First-principles data

We ran LDA on SnGe3 [P3m1, trigonal] and found that its lattice constant a is 4.098 Å, its lattice constant c is 13.71 Å, its density is 5.605 g/cm³, its mean distance to the nearest neighbour is 2.502 Å, its shortest distance from Ge to its first shell of neighbours is 2.440 Å and its longest distance from Ge to its first shell of neighbours is 2.622 Å.

We ran PBE on Pt2In3Ga [P-4m2, tetragonal] and found that its lattice constant a is 4.488 Å, its lattice constant c is 6.393 Å, its density is 10.37 g/cm³, its mean distance to the nearest neighbour is 2.740 Å, its shortest distance from Pt to its first shell of neighbours is 2.709 Å and its longest distance from Pt to its first shell of neighbours is 2.802 Å.

We ran PBEsol on La2MnFeO6 [R-3, rhombohedral] (-1% uniaxial strain parallel to [0001]) (remark: not the ground state) and found that its lattice constant a is 5.536 Å, its lattice constant c is 13.07 Å, its density is 6.957 g/cm³, its mean distance to the nearest neighbour is 2.027 Å, its shortest distance from O to its first shell of neighbours is 1.927 Å and its longest distance from O to its first shell of neighbours is 2.018 Å.

We ran r2SCAN on Mo5B2Si (T2) and found that its lattice constant a is 6.021 Å, its lattice constant c is 11.10 Å, its density is 8.742 g/cm³, its mean distance to the nearest neighbour is 2.292 Å, its shortest distance from B to its first shell of neighbours is 2.039 Å and its longest distance from B to its first shell of neighbours is 2.400 Å. In the lab, Mo5B2Si (I4/mcm) shows a = 6.013, c = 11.032 Å (diffraction) and a density of 8.8 g/cm³ (T2, tetragonal D8).

We ran PBEsol on CoAuNi2Si4 [Pm] (-1% biaxial strain in the (001) plane) and found that its lattice constant a is 5.185 Å, its lattice constant b is 3.403 Å, its lattice constant c is 5.753 Å, its density is 7.944 g/cm³, its mean distance to the nearest neighbour is 2.288 Å and its shortest distance from Au to its first shell of neighbours is 2.397 Å.

When Hf2Zr3C5 [R-3m, rhombohedral] (-0.5% uniaxial strain parallel to [1-100]) is calculated with PBEsol, the lattice constant a is 3.273 Å, the lattice constant c is 40.27 Å, the density is 9.182 g/cm³, the mean distance to the nearest neighbour is 2.312 Å, the shortest distance from C to its first shell of neighbours is 2.303 Å and the longest distance from C to its first shell of neighbours is 2.332 Å.

When Ge3Si3N8 [R3, rhombohedral] ((0001) biaxial strain, ε = +0.8%) is calculated with LDA, the lattice constant a is 9.416 Å, the lattice constant c is 5.712 Å, the density is 4.705 g/cm³, the mean distance to the nearest neighbour is 1.766 Å, the shortest distance from Si to its first shell of neighbours is 1.731 Å and the longest distance from Si to its first shell of neighbours is 1.792 Å.

When Zn6STe5 [Cm, monoclinic] ((010) biaxial strain, ε = -1%) is calculated with PBE, the lattice constant a is 15.70 Å, the lattice constant b is 4.308 Å, the lattice constant c is 10.07 Å, the density is 5.386 g/cm³, the mean distance to the nearest neighbour is 2.552 Å and the shortest distance from Te to its first shell of neighbours is 2.604 Å.